As1 Ba1 F1 Zn1 (No. 129), -2.4% axial strain in the [100] direction by PET-OMAD-S+D3(BJ) (machine-learned potential) => volume 20 Å³ per atom
In3 Lu1 (No. 221) by MACE-MPA-0 (machine-learned potential) => volume 24 Å³ per atom; vs experiment: volume = 23.59 Å³/atom (diffraction)
ordered In0.5Ga0.5N (No. 123) by PBEsol+D3(BJ) (remark: doubtful) => density of states within about 0.2 eV of the Fermi level 0.098 states/eV per atom
Sc5GaN6 (C2/m) by PET-MAD-S 1.6 (machine-learned potential) (remark: without LO-TO splitting) => highest zone-center phonon 663 cm⁻¹
Ga4SnO8 (C2/m) by GFN1-xTB (tight binding) => lowest optical phonon at the zone centre (negative if imaginary) 75.96 cm⁻¹
ordered WS0.5Se1.5 (No. 31), -2.25% isotropic strain within the (001) plane by GFN1-xTB (tight binding) => energy relative to the unstrained cell 12.71 meV/atom, mean in-plane stress, positive in tension -5.139 GPa
O2 Ti1 (No. 180) by PET-OMat-S (machine-learned potential) => volume 20 Å³ per atom; vs experiment: O2 Ti1 (P42/mnm): volume = 10.38 Å³/atom (diffraction)
Ba2 Bi1 O6 Ta1 (No. 25) by r2SCAN+rVV10 => formation energy -2.7 eV per atom
anatase HfO2 (I41/amd) by LDA => formation energy -3.9 eV per atom; vs experiment: HfO2 (hafnia): formation enthalpy = -1113 kJ/mol, or -3.8457 eV/atom (298.15 K)
ordered Ge0.2Si0.8C (No. 160) by GFN1-xTB (tight binding) => hole mass (harmonic mean over directions) 0.914 m_e
HfSiO4 (I41md), at 15 GPa by HSE06@PBE => calculated band gap 5.4 eV; vs experiment: HfSiO4 (amorphous) at ambient pressure: band gap = 6.0 eV
Co1 Ir2 Pt1 Si4 (No. 6) by SevenNet-0 (machine-learned potential) => lowest optical phonon at the zone centre (negative if imaginary) 66.49 cm⁻¹
F2 Mg1 (No. 74), relaxed from Imma by revPBE+D3(BJ) => volume 20 Å³ per atom; vs experiment: F2 Mg1 (P42/mnm): volume = 10.87 Å³/atom (diffraction)
Hf2 O6 Zr1 (No. 21), external pressure of 1.5 GPa by r²SCAN => calculated smallest direct gap 5.091 eV
ZnGeN2 (R3m) by PBEsol => formation energy -0.1 eV per atom
Al2 Cu1 Rh1 (No. 123), +2% isotropic strain within the (001) plane by PBE => density of states within about 0.2 eV of the Fermi level 0.372 states/eV per atom, mean Fermi velocity 6.024 10⁵ m/s, energy relative to the unstrained cell 5.563 meV/atom, mean in-plane stress, positive in tension 3.095 GPa
Cl2 Na1 O8 Rb1 (No. 160) by MACE-MPA-0+D3(BJ) (machine-learned potential) (remark: without LO-TO splitting) => highest zone-center phonon 1119 cm⁻¹
Pt2 Se6 V1 (No. 12) by PBE+D3(BJ) => volume 20 Å³ per atom
Al1 B12 C2 (No. 166) by LDA => density of states within about 0.4 eV of the Fermi level 0.135 states/eV per atom
Ag1 Br4 Cu1 Rb1 (No. 131), -1% isotropic strain within the (100) plane by PBEsol => energy relative to the unstrained cell 0.600 meV/atom, mean in-plane stress, positive in tension -0.268 GPa
Fe2PtNi (Pmmm) by revPBE => magnetic moment 1.6 μB per atom
Sc2GeSiO7 (Cm), +2.4% biaxial strain in the (010) plane, other dimensions held by PBE => mean in-plane stress, positive in tension 7.414 GPa
MgSiO3 (C2/m) by rigid-ion Morse (force field) (remark: without LO-TO splitting) => highest zone-center phonon 924 cm⁻¹; vs experiment: MgSiO3 (R-3): highest zone-centre phonon = 802 cm⁻¹ (powder, 293 K, Raman spectroscopy)
CuPt-ordered GaAlAs2 (R3m), at 0.5 GPa by SCAN => calculated smallest direct gap 1.016 eV
WGeSiO6 (P2), at 6 GPa by rev-vdW-DF2 => lattice constant a 5.260 Å, lattice constant b 4.344 Å, lattice constant c 5.784 Å, density 4.940 g/cm³, mean distance to the nearest neighbour 1.682 Å, shortest distance from W to its first shell of neighbours 1.748 Å
ordered Ge1.5Si1.5N4 (No. 146), +1% axial strain in the [0001] direction by PBE => volume 11 Å³ per atom
B6N5P (P-6m2) by PBE+D3 => hole mass (harmonic mean over directions) 0.109 m_e
Bi1 S3 Sb1, 2D sheet by HSE06 => calculated band gap 1.4 eV
ordered NiAs0.5Sb0.5 (No. 187), external pressure of 6 GPa by r2SCAN+SOC => density of states within about 0.2 eV of the Fermi level 0.405 states/eV per atom, mean Fermi velocity 6.538 10⁵ m/s
CaCu5-type LaCo5 (No. 191), -0.5% axial strain in the [1-100] direction by PBEsol => mean transverse strain 0.196 %
hcp Tm (No. 194), -2% axial strain in the [11-20] direction by PET-OMat-S (machine-learned potential) => energy relative to the unstrained cell 2.236 meV/atom, uniaxial stress, positive in tension -1.209 GPa
Fe2 Mn2 N1 (No. 51) by MACE-MPA-0 (machine-learned potential) (remark: without LO-TO splitting) => highest zone-center phonon 603 cm⁻¹